Computed values

When alpha-germanium is calculated with SevenNet-l3i5 (machine-learned potential) (remark: without LO-TO splitting), the highest optical phonon frequency at Γ is 224 1/cm. Experiment gives Ge (Fd-3m) a highest zone-centre phonon of 301 cm⁻¹ (diamond type, Raman scattering).
When orthorhombic HgCdSeTe (Pmm2) (ε_biax = -3% in the (010) plane) is calculated with DFT (r2SCAN), the longest center-to-vertex distance in the Cd coordination polyhedron is 2.789 Å and the strain along the (010) plane normal is 3.000 %.
We ran DFT-PBE on rhombohedral In2Ga5P7 (R3m) (ε_biax = -0.75% in the (0001) plane) and found that its strain along the (0001) plane normal is 0.341 %.
When orthorhombic zinc silicon nitride (Pna21) (+1.5% [100] uniaxial strain, lateral dimensions fixed) is calculated with DFT-PBEsol, the average electron effective mass is 0.32 m₀.
We ran TPSS on a sheet of Hf3Se5S and found that its ionization energy is 5.76 eV.
When HfZrSe4 (P-4m2) is calculated with GW (G0W0@PBE), the computed bandgap is 0.69 eV.
When monoclinic InGaAsSb (Pm) is calculated with DFT (r2SCAN), the density is 5.505 g/cm³ and the avg. NN distance r_NN is 2.580 Å.
When Al2AsPO8 (I-4) (+2.4% biaxial strain in the (001) plane, other dimensions held) is calculated with HSE06@PBE, the computed lowest direct bandgap is 6.557 eV.
When orthorhombic TiV2WN4 (Pmm2) (ε_biax = -1.6% in the (001) plane) is calculated with PET-OMat-S (machine-learned potential), the energy relative to the unstrained structure is 12.10 meV/atom and the mean in-plane stress σ_∥ (positive = tensile) is -13.52 GPa.
We ran PET-MAD-S 1.6 (machine-learned potential) on orthorhombic TaSi (Cmmm) and found that its volume is 15.7 Å^3/atom.
When rhombohedral ordered SnS1.25Se0.75 (R3m) (-2.25% [1-100] uniaxial strain, lateral dimensions fixed) is calculated with DFT (LDA), the energy relative to the unstrained structure is 3.481 meV/atom and the uniaxial stress (tension positive) is -2.154 GPa.
We ran DFT (r2SCAN) on rhombohedral ThGa2C (R-3m) and found that its ΔH_f is 0.02 eV per atom.
We ran PET-MAD-S 1.6 (machine-learned potential) on Ta4NbC5 (R-3m) (-1.5% biaxial strain in the (0001) plane) and found that its volume is 11.0 Å^3/atom.
When CuFeSe2 (P3m1) (+1.5% biaxial strain in the (0001) plane) is calculated with DFT-PBEsol, the net magnetization is 0.95 μB per atom.
When hexagonal carborundum (P63/mmc) (under uniaxial strain of +2% in the [11-20] direction) is calculated with DFT-PBE (remark: without LO-TO splitting), the highest optical phonon frequency at Γ is 757 1/cm. Experimentally, unstrained SiC (3-layer polytype, F-43m) has a highest zone-centre phonon of 795 cm⁻¹ (Raman).
We ran DFT-PBEsol on trigonal ZnGePAs (P3m1) (keeping the ZnPbPAs lattice) and found that its avg. NN distance r_NN is 2.431 Å and its ⟨d_NN⟩ (Ge site, 4-fold coordination) is 2.544 Å.